Formula	Space group	Case	measured	Functional	Remark	Result
Co6NiRu	Pmm2, orthorhombic	-	-	DFT-PBEsol	-	ρ_calc 9.917 g/cm3; average nearest-neighbor distance 2.435 angstrom; unit-cell parameter a 2.490 angstrom; length of lattice vector b 7.978 angstrom; unit cell dimension c 4.327 angstrom; mean distance between the nickel site and the 12 closest atoms 2.493 angstrom
CeVO4	I41/a	-	a = 5.165, c = 11.848 Å (X-ray diffraction); CeVO4 (wakefieldite, zircon type, I41/amd): density = 4.8 g/cm³ (calculated from X-ray cell, natural mineral with small Pb content)	DFT-PBEsol	-	ρ_calc 5.677 g/cm3; average nearest-neighbor distance 1.851 angstrom; unit-cell parameter a 5.113 angstrom; unit cell dimension c 11.41 angstrom; mean distance between the vanadium site and the 4 closest atoms 1.741 angstrom
Al2Ga2In2N5Sb	C2, monoclinic	-	-	DFT-r2SCAN	-	ρ_calc 5.811 g/cm3; average nearest-neighbor distance 2.032 angstrom; unit-cell parameter a 6.910 angstrom; length of lattice vector b 29.23 angstrom; unit cell dimension c 4.898 angstrom; ∠(a, c) of the conventional cell 134.7 degrees
AlMnO3	R-3, rhombohedral	-	-	DFT-r2SCAN	not the ground state	ρ_calc 4.623 g/cm3; average nearest-neighbor distance 1.891 angstrom; unit-cell parameter a 4.912 angstrom; unit cell dimension c 13.40 angstrom; mean distance between the manganese site and the 6 closest atoms 2.030 angstrom
ZrNiPdSi2	I-4m2	-	-	DFT-r2SCAN	-	ρ_calc 7.061 g/cm3; average nearest-neighbor distance 2.445 angstrom; unit-cell parameter a 3.826 angstrom; unit cell dimension c 10.04 angstrom; mean distance between the palladium site and the 4 closest atoms 2.349 angstrom
S2Te4Ti3	P3m1, trigonal	-	-	r²SCAN+D3(BJ)	-	ρ_calc 5.406 g/cm3; average nearest-neighbor distance 2.608 angstrom; unit-cell parameter a 3.636 angstrom; unit cell dimension c 19.27 angstrom; average distance from the Ti site to its first coordination shell 2.578 angstrom
Hf4CoNi3Si4	Pmm2	-	-	DFT-r2SCAN	-	ρ_calc 9.056 g/cm3; average nearest-neighbor distance 2.403 angstrom; unit-cell parameter a 4.090 angstrom; length of lattice vector b 4.150 angstrom; unit cell dimension c 11.46 angstrom; average distance from the Hf site to its first coordination shell 2.776 angstrom
YGaN2	C2/m	-	-	DFT-r2SCAN	-	ρ_calc 6.218 g/cm3; average nearest-neighbor distance 2.071 angstrom; unit-cell parameter a 5.500 angstrom; length of lattice vector b 10.29 angstrom; unit cell dimension c 5.431 angstrom; ∠(a, c) of the conventional cell 103.4 degrees
Au5HfY4	P4/mmm, tetragonal	-	-	DFT-r2SCAN	-	ρ_calc 11.32 g/cm3; average nearest-neighbor distance 3.032 angstrom; unit-cell parameter a 3.541 angstrom; unit cell dimension c 17.77 angstrom; average distance from the Au site to its first coordination shell 3.248 angstrom
AlB2Ru2	Cmmm, orthorhombic	-	-	DFT-PBEsol	-	ρ_calc 7.981 g/cm3; average nearest-neighbor distance 2.130 angstrom; unit-cell parameter a 2.931 angstrom; length of lattice vector b 12.73 angstrom; unit cell dimension c 2.798 angstrom; mean distance between the ruthenium site and the 6 closest atoms 2.251 angstrom
Pb2CdSnS4	R-3m	-	-	DFT-r2SCAN	-	ρ_calc 6.572 g/cm3; average nearest-neighbor distance 2.871 angstrom; unit-cell parameter a 4.102 angstrom; unit cell dimension c 40.26 angstrom; mean distance between the sulfur site and the 6 closest atoms 2.904 angstrom
As2NiRuTi2	I-42d, tetragonal	-	-	DFT-HSE06	-	ρ_calc 7.204 g/cm3; average nearest-neighbor distance 2.459 angstrom; unit-cell parameter a 5.724 angstrom; unit cell dimension c 11.41 angstrom; mean distance between the arsenic site and the 10 closest atoms 2.706 angstrom
C20H8S2	P2_1/c, monoclinic	under 1.5 GPa pressure	-	r²SCAN+D3(BJ)	-	ρ_calc 1.790 g/cm3; average nearest-neighbor distance 1.249 angstrom; smallest first-neighbour distance of hydrogen 1.080 angstrom; d_max from H to its first coordination shell 1.084 angstrom; volume strain εV -7.914 %
AgCaMg2Si	I4mm, tetragonal	-	-	DFT-PBEsol	-	ρ_calc 3.428 g/cm3; average nearest-neighbor distance 2.712 angstrom; unit-cell parameter a 4.290 angstrom; unit cell dimension c 11.83 angstrom; mean distance between the calcium site and the 16 closest atoms 3.466 angstrom
SnWS4	P-4m2	-	-	DFT-r2SCAN	-	ρ_calc 5.756 g/cm3; average nearest-neighbor distance 2.473 angstrom; unit-cell parameter a 7.055 angstrom; unit cell dimension c 9.988 angstrom; mean distance between the tungsten site and the 6 closest atoms 2.463 angstrom
CaCuAs	I41md	-	-	DFT-r2SCAN	-	ρ_calc 4.894 g/cm3; average nearest-neighbor distance 2.632 angstrom; unit-cell parameter a 4.114 angstrom; unit cell dimension c 14.32 angstrom; minimum distance from Cu to any other atom 2.377 angstrom
BeMgMn2Te4	R3m, rhombohedral	-	-	DFT-HSE06	not the ground state	ρ_calc 4.460 g/cm3; average nearest-neighbor distance 2.652 angstrom; unit-cell parameter a 4.386 angstrom; unit cell dimension c 43.83 angstrom; mean distance between the beryllium site and the 4 closest atoms 2.580 angstrom
AsCsLi2O4	I-42m, tetragonal	-	-	DFT-HSE06	-	ρ_calc 3.994 g/cm3; average nearest-neighbor distance 1.973 angstrom; unit-cell parameter a 5.563 angstrom; mean distance between the lithium site and the 4 closest atoms 2.241 angstrom
Al2Ba3O6	I4/mmm, tetragonal	-	-	DFT-r2SCAN	-	ρ_calc 5.744 g/cm3; average nearest-neighbor distance 2.112 angstrom; unit-cell parameter a 3.862 angstrom; unit cell dimension c 21.78 angstrom; mean distance between the aluminum site and the 5 closest atoms 1.932 angstrom
Cl5Cs2NaNbO	I4mm, tetragonal	-	-	DFT-r2SCAN	-	ρ_calc 3.550 g/cm3; average nearest-neighbor distance 2.575 angstrom; unit-cell parameter a 7.472 angstrom; unit cell dimension c 9.633 angstrom; average distance from the Cl site to its first coordination shell 2.579 angstrom
Al3SbAs2	P-3m1	P-3m1 order with 17% unlike pairs	-	DFT-r2SCAN	-	ρ_calc 4.884 g/cm3; average nearest-neighbor distance 2.645 angstrom; unit-cell parameter a 3.786 angstrom; unit cell dimension c 19.31 angstrom
TaW7	Immm	-	-	DFT-r2SCAN	-	ρ_calc 18.90 g/cm3; average nearest-neighbor distance 2.737 angstrom; unit-cell parameter a 3.183 angstrom; length of lattice vector b 4.500 angstrom; unit cell dimension c 18.01 angstrom; average distance from the W site to its first coordination shell 2.830 angstrom
Au2HPSe4	P1, triclinic	-	-	DFT-r2SCAN	-	ρ_calc 6.023 g/cm3; average nearest-neighbor distance 2.089 angstrom; unit-cell parameter a 6.285 angstrom; length of lattice vector b 6.337 angstrom; unit cell dimension c 6.585 angstrom; mean distance between the gold site and the 4 closest atoms 2.859 angstrom
Bi2Te3	R-3c, rhombohedral	-	Bi2Te3 (tetradymite, R-3m): density = 7.7 g/cm³	DFT-r2SCAN	-	ρ_calc 6.914 g/cm3; average nearest-neighbor distance 3.140 angstrom; unit-cell parameter a 7.916 angstrom; unit cell dimension c 21.26 angstrom; mean distance between the bismuth site and the 6 closest atoms 3.147 angstrom
HfBi	P213	-	-	DFT-PBEsol	-	ρ_calc 13.82 g/cm3; average nearest-neighbor distance 2.957 angstrom; unit-cell parameter a 5.711 angstrom; mean distance between the hafnium site and the 13 closest atoms 3.268 angstrom
HgPb2S6Sn3	C2/m, monoclinic	-	-	DFT-PBEsol	-	ρ_calc 6.632 g/cm3; average nearest-neighbor distance 2.692 angstrom; unit-cell parameter a 17.69 angstrom; length of lattice vector b 4.127 angstrom; unit cell dimension c 8.290 angstrom; ∠(a, c) of the conventional cell 105.7 degrees
Li3TaS3Te	R3m	-	-	DFT-PBEsol	-	ρ_calc 3.085 g/cm3; average nearest-neighbor distance 2.380 angstrom; unit-cell parameter a 8.919 angstrom; unit cell dimension c 9.976 angstrom; mean distance between the lithium site and the 6 closest atoms 2.742 angstrom
Ge2Hf2NiPt	R3m, rhombohedral	-	-	DFT-r2SCAN	-	ρ_calc 11.76 g/cm3; average nearest-neighbor distance 2.539 angstrom; unit-cell parameter a 4.226 angstrom; unit cell dimension c 20.72 angstrom; average distance from the Hf site to its first coordination shell 2.740 angstrom
Sc4SeO2	R-3m	-	-	DFT-r2SCAN	-	ρ_calc 4.417 g/cm3; average nearest-neighbor distance 2.321 angstrom; unit-cell parameter a 3.375 angstrom; unit cell dimension c 33.25 angstrom; mean distance between the oxygen site and the 6 closest atoms 2.276 angstrom
Cr5Sn	Cmmm, orthorhombic	-	-	DFT-r2SCAN	-	ρ_calc 8.259 g/cm3; average nearest-neighbor distance 2.471 angstrom; unit-cell parameter a 4.090 angstrom; length of lattice vector b 9.019 angstrom; unit cell dimension c 4.128 angstrom; mean distance between the tin site and the 14 closest atoms 2.738 angstrom
MgTe4Zn3	P-43m, cubic	-	-	DFT-HSE06	-	ρ_calc 5.026 g/cm3; average nearest-neighbor distance 2.685 angstrom; unit-cell parameter a 6.227 angstrom; mean distance between the tellurium site and the 4 closest atoms 2.697 angstrom
Be4GeOs	F-43m, cubic	-	-	DFT-r2SCAN	-	ρ_calc 8.636 g/cm3; average nearest-neighbor distance 2.287 angstrom; unit-cell parameter a 6.126 angstrom; mean distance between the osmium site and the 16 closest atoms 2.567 angstrom